{"formula": "Al2 In1 O6 Sc1", "sg": "No. 146", "case": "(11-20) biaxial strain, ε = +1%", "xc": "HSE06", "remark": "doubtful: the step to a band edge, which was taken from another method's bands, may not hold here", "theoretical band gap [eV]": 5.2}
{"formula": "As1 In8 P7", "sg": "No. 8", "case": "(010) biaxial strain, ε = -3%", "xc": "r2SCAN", "theoretical band gap [eV]": 0.9}
{"formula": "Ge1 O2", "sg": "No. 70", "measured": "Ge1 O2 (rutile, P42/mnm): band gap = 4.68 eV", "xc": "PBE+D3", "theoretical band gap [eV]": 3.0}
{"formula": "Hg4 S1 Se3", "sg": "No. 215", "case": "with the lattice vectors of Cd4Se3S", "xc": "PBEsol0", "theoretical band gap [eV]": 0.6}
{"formula": "Al4P3As", "sg": "R3m", "case": "+3% shear strain between [0001] and [11-20]", "xc": "r2SCAN", "theoretical band gap [eV]": 1.6}
{"formula": "As2 S3", "sg": "No. 12", "case": "with the lattice vectors of P2S3", "measured": "unstrained As2 S3 (amorphous): optical gap = 2.32 eV (Tauc plot)", "xc": "PBE+D3(BJ)", "theoretical band gap [eV]": 0.4}
{"formula": "Bi1 Ge1 Sb1 Te4", "sg": "No. 8", "measured": "Bi1 Ge1 Sb1 Te4 (trigonal, R-3m): band gap = 0.2 eV", "xc": "PBE0@PBE", "remark": "doubtful: the step to a band edge, which was taken from another method's bands, may not hold here", "theoretical band gap [eV]": 0.8}
{"formula": "hexagonal TiB2", "case": "(11-20) biaxial strain, ε∥ = -3%, ε⊥ = 0", "measured": "unstrained TiB2 (P6/mmm): band gap = 0 eV (a metal, no gap)", "xc": "r2SCAN", "theoretical band gap [eV]": 0.0}
{"formula": "Al2 N1 P1", "sg": "No. 156", "case": "(0001) biaxial strain, ε = -3%", "xc": "B3LYP", "theoretical band gap [eV]": 0.4}
{"formula": "Al5 As2 P3", "sg": "No. 160", "xc": "r2SCAN0+D4", "theoretical band gap [eV]": 2.9}
{"formula": "Hf1 S1 Se1", "sg": "No. 156", "case": "(0001) biaxial strain, ε = +2%", "xc": "HSE06@PBE", "theoretical band gap [eV]": 1.6}
{"formula": "MgSnZnO3", "sg": "P3m1", "xc": "LDA", "theoretical band gap [eV]": 0.8}
{"formula": "Ge1 Se2 Sn1", "case": "two-dimensional structure", "xc": "rev-vdW-DF2", "theoretical band gap [eV]": 1.2}
{"formula": "SrTiO3", "sg": "Pm-3m", "case": "on the lattice of SrZrO3", "measured": "unstrained SrTiO3 (perovskite, Pm-3m): band gap = 3.3 eV", "xc": "PBEsol", "theoretical band gap [eV]": 1.5}
{"formula": "Pt3Pd4NiSi8", "sg": "Pm", "case": "-3% uniaxial strain along [100]", "xc": "r2SCAN", "theoretical band gap [eV]": 0.0}
{"formula": "cubic Li2S", "case": "(110) biaxial strain, ε = +2.4%", "xc": "PBE0@PBE", "theoretical band gap [eV]": 4.9}
{"formula": "O8 Sc2 Ta1 V1", "sg": "No. 82", "case": "(001) biaxial strain, ε = -3%", "xc": "r2SCAN+D3(BJ)", "theoretical band gap [eV]": 2.8}
{"formula": "Hf1 Mo1 Se1 Te3", "sg": "No. 156", "case": "(0001) biaxial strain, ε = +1%", "xc": "r2SCAN+rVV10", "theoretical band gap [eV]": 0.0}
{"formula": "rutile (TiO2)", "case": "(001) biaxial strain, ε∥ = +1%, ε⊥ = 0", "measured": "unstrained TiO2 (rutile, P42/mnm): band gap = 2.9 eV (indirect)", "xc": "PBE", "theoretical band gap [eV]": 1.9}
{"formula": "Ga2 Se1 Te1", "sg": "No. 186", "case": "(0001) biaxial strain, ε = +3%", "measured": "GaTe0.5Se0.5 (alloy, monoclinic, C2/m): band gap = 1.8 eV (nanostructure, photoluminescence)", "xc": "PBE0@PBE", "remark": "doubtful: the step to a band edge, which was taken from another method's bands, may not hold here", "theoretical band gap [eV]": 0.4}
{"formula": "In3GaN4", "sg": "Cm", "xc": "PBEsol", "remark": "doubtful: the gap is so narrow that the bands may be crossed or inverted", "theoretical band gap [eV]": 0.1}
{"formula": "FeCo2Sn3", "sg": "Cmmm", "xc": "PBE", "theoretical band gap [eV]": 0.0}
{"formula": "K1 La1 Nb2 O6", "sg": "No. 123", "xc": "WC", "theoretical band gap [eV]": 0.0}
{"formula": "Mo1 S5 Se3 W3", "sg": "No. 6", "case": "external pressure of 8 GPa", "xc": "PBE0@PBE", "theoretical band gap [eV]": 1.6}
{"formula": "rock-salt ZnO", "sg": "No. 225", "measured": "ZnO (phase not stated): band gap = 3.4 eV (intrinsic, undoped)", "xc": "PBEsol", "theoretical band gap [eV]": 0.9}
{"formula": "As1 Sb1 Se3", "case": "two-dimensional structure", "xc": "HSE06", "remark": "doubtful: the step to a band edge, which was taken from another method's bands, may not hold here", "theoretical band gap [eV]": 1.1}
{"formula": "rhombohedral GeTe", "case": "(0001) biaxial strain, ε = +0.8%", "measured": "unstrained GeTe (R3m): optical gap = 0.8 eV (crystalline, approximate absorption edge, probably Burstein-shifted above the true gap)", "xc": "HSE06@PBE", "theoretical band gap [eV]": 0.7}
{"formula": "Ge2 N4 Sn1", "sg": "No. 74", "case": "(001) biaxial strain, ε = -2%", "xc": "PBEsol", "theoretical band gap [eV]": 1.0}
{"formula": "Al1 La1 O3", "sg": "No. 74", "measured": "Al1 La1 O3 (perovskite): band gap = 5.6 eV (d-state bandgap)", "xc": "GW (G₀W₀@PBE)", "theoretical band gap [eV]": 5.3}
{"formula": "Al1 O3 Y1", "sg": "No. 167", "case": "(0001) biaxial strain, ε∥ = +2%, ε⊥ = 0", "xc": "PBE", "theoretical band gap [eV]": 4.8}
{"formula": "Ga5 In1 P6", "sg": "No. 156", "case": "+3.6% [1-100]/[11-20] shear strain", "xc": "PBE0@PBE", "theoretical band gap [eV]": 2.2}
{"formula": "Al1 Ga1 Sb2", "sg": "No. 160", "xc": "HSE06@PBE", "theoretical band gap [eV]": 0.9}